{"formula": "RhTi4Al5", "sg": "P4/mmm, #123", "xc": "DFT-PBEsol", "bulk modulus [GPa]": 130}
{"formula": "C6H12O6Re2S2", "sg": "P-1", "case": "at 8 GPa", "xc": "DD-PBE0", "calculated Eg [eV]": 2.67}
{"formula": "Li2BaNb2O7", "sg": "I4/mmm", "xc": "TPSS", "orientationally averaged effective hole mass (harmonic average) [mₑ]": 1.565}
{"formula": "Hf2FePdP2", "sg": "P-4m2, #115", "xc": "hybrid DFT (HSE06)", "average electron effective mass [mₑ]": 0.34}
{"formula": "RuCu3Al3", "sg": "R3m, #160", "case": "[11-20] axis strained uniaxially by +1%", "xc": "DFT (r2SCAN)", "unit cell dimension a [Å]": 2.755, "unit-cell edge length c [Å]": 42.46, "ρ_calc [g/cm^3]": 6.599, "average nearest-neighbor distance [Å]": 2.558, "shortest Ru nearest-neighbour distance [Å]": 2.560, "longest center-to-vertex distance in the Ru coordination polyhedron [Å]": 2.789}
{"formula": "V3B4", "sg": "Immm, #71", "xc": "DFT (r2SCAN)", "atomic volume [Å³ per atom]": 8.5, "observed": "volume = 8.52 Å³/atom (diffraction)"}
{"formula": "K4Ag3AuZr2S8", "sg": "C2, #5", "case": "[001] axis strained uniaxially by -0.8%", "xc": "DFT (r2SCAN)", "average electron effective mass [mₑ]": 0.40}
{"formula": "Au3CuS2", "sg": "I41/amd", "xc": "PET-MAD-S 1.6 (machine-learned potential)", "remark": "without LO-TO splitting", "highest Γ-point phonon frequency [cm^-1]": 377}
{"formula": "TiCuFeAl", "sg": "F-43m, #216", "xc": "WC", "formation energy [eV/atom]": -0.33}
{"formula": "YCuSnS3", "sg": "P21/m", "case": "-1.5% biaxial strain in the (001) plane", "xc": "PET-OMAD-S (machine-learned potential)", "total energy per atom referenced to zero strain [meV/atom]": 2.548, "average in-plane normal stress (+ tensile, − compressive) [GPa]": -1.369}
{"formula": "NbMoB2", "sg": "Amm2, #38", "xc": "SCAN", "D(E) averaged from about 0.2 eV below to about 0.2 eV above EF [states/eV per atom]": 0.377, "average band velocity magnitude at EF [10⁵ m/s]": 5.683}
{"formula": "Ru4Co3", "sg": "I4/mmm, #139", "xc": "DFT-PBEsol", "atomic volume [Å³ per atom]": 12.0}
{"formula": "Ag7In", "sg": "Fmmm", "xc": "rMS-RPBEl", "formation energy [eV/atom]": -0.04}
{"formula": "Be2ZnCd2SSe4", "sg": "P1, #1", "case": "Cm ordering, 42% unlike pairs", "xc": "PBEsol+D3(BJ)", "calculated Eg [eV]": 1.41}
{"formula": "Ca6SO2Br6", "sg": "P-31m", "xc": "HSE06+D3(BJ)", "calculated Eg [eV]": 4.52}
{"formula": "Zn2InSb2", "sg": "P-3m1", "xc": "MACE-MPA-0 (machine-learned potential)", "elastic stiffness constant C44 [GPa]": 3.52, "ν_VRH": 0.400, "isotropic aggregate VP [km s⁻¹]": 2.884, "vt (polycrystal) [km s⁻¹]": 1.176, "θD from the mean sound velocity [K]": 133.6}
{"formula": "BaCdBiH", "sg": "P4/nmm, #129", "case": "constrained to the BaCdBiF lattice", "xc": "SevenNet-l3i5 (machine-learned potential)", "Voigt–Reuss–Hill shear modulus [GPa]": 4.86, "VRH Young's modulus [GPa]": 13.90, "elastic stiffness constant C11 [GPa]": 62.48, "elastic stiffness constant C12 [GPa]": 31.80, "elastic stiffness constant C13 [GPa]": 25.01, "elastic stiffness constant C33 [GPa]": 31.61}
{"formula": "CaMg2La", "sg": "Fm-3m, #225", "xc": "hybrid DFT (HSE06)", "calculated Eg [eV]": 0.00}
{"formula": "ordered Li0.5Na0.5BiTe2", "sg": "Cmmm, #65", "xc": "DFT-PBEsol", "D(E) averaged from about 0.4 eV below to about 0.4 eV above EF [states/eV per atom]": 0.470, "energy relative to the P2/m ordering [meV/atom]": 82.56}
{"formula": "Cr6CoAl", "sg": "P4/mmm, #123", "xc": "DFT-PBEsol", "remark": "doubtful", "atomic volume [Å³ per atom]": 11.5}
{"formula": "W4SiC", "sg": "P4/mcc, #124", "xc": "PET-MAD-S 1.6 (machine-learned potential)", "bulk modulus [GPa]": 278}
{"formula": "ordered MnRu2Sb0.25As0.75", "sg": "Pm-3m, #221", "xc": "vdW-DF", "D(E) averaged from about 0.4 eV below to about 0.4 eV above EF [states/eV per atom]": 0.592, "spin polarization near the Fermi level [%]": 80.08, "max. atomic spin moment ms [μ_B]": 3.353}
{"formula": "CsNa2As", "sg": "Fm-3m, #225", "xc": "evGW0@r2SCAN", "calculated Eg [eV]": 1.77}
{"formula": "ScPd2Al3", "sg": "P6/mmm", "xc": "r2SCAN-L", "formation energy [eV/atom]": -0.74}
{"formula": "HfSe2", "sg": "P6_3/mmc, #194", "xc": "optPBE-vdW", "formation energy [eV/atom]": -1.19}
{"formula": "NbNi2Al", "sg": "P4/mmm, #123", "case": "constrained to the NbPd2Al lattice", "xc": "LDA (VWN)+SOC", "calculated Eg [eV]": 0.00, "observed": "unstrained NbNi2Al (Fm-3m): band gap = 0 eV (a metal, no gap)"}
{"formula": "YGe3", "sg": "Cmcm, #63", "case": "(100) biaxial strain, ε = +2%", "xc": "HSE12s", "D(E) averaged from about 0.2 eV below to about 0.2 eV above EF [states/eV per atom]": 0.309}
{"formula": "BaPbTiSe4", "sg": "P2_1/m, #11", "xc": "SevenNet-0 (machine-learned potential)", "formation energy [eV/atom]": -1.26}
{"formula": "Y2LuScS6", "sg": "C2/m, #12", "xc": "DFT-PBEsol", "unit cell dimension a [Å]": 12.05, "lattice parameter b [Å]": 3.701, "unit-cell edge length c [Å]": 9.283, "ρ_calc [g/cm^3]": 4.737, "average nearest-neighbor distance [Å]": 2.589, "lattice parameter β (conventional cell) [deg]": 92.16}
{"formula": "Ag2Bi2ZrO4Se2", "sg": "I4/mmm, #139", "case": "(001) biaxial strain, ε = +0.75%", "xc": "DFT-PBEsol", "orientationally averaged effective hole mass (harmonic average) [mₑ]": 0.559, "median optical transition energy E_med [eV]": 3.896, "total energy per atom referenced to zero strain [meV/atom]": 1.322, "average in-plane normal stress (+ tensile, − compressive) [GPa]": 1.909}
{"formula": "C4H9N5", "sg": "C2/c, #15", "case": "(001) biaxial strain, ε = -1%", "xc": "r2SCAN+D3(BJ)", "remark": "doubtful", "orientationally averaged effective hole mass (harmonic average) [mₑ]": 3.810}
{"formula": "ordered In0.6Al0.4As", "sg": "R-3m, #166", "xc": "DFT (r2SCAN)", "ρ_calc [g/cm^3]": 6.091, "average nearest-neighbor distance [Å]": 2.720, "unit cell dimension a [Å]": 3.908, "unit-cell edge length c [Å]": 47.81, "average distance from the As site to its 6 nearest neighbors [Å]": 2.765}